Simulation summary

| crystal | method | bulk modulus [GPa] | lab value |
|---|---|---|---|
| delafossite palladium cobaltate | revTPSS, Reuss's bound, as under hydrostatic pressure | 218 | bulk modulus = 224 GPa (3-layer polytype, powder, high-pressure XRD to 10 GPa) |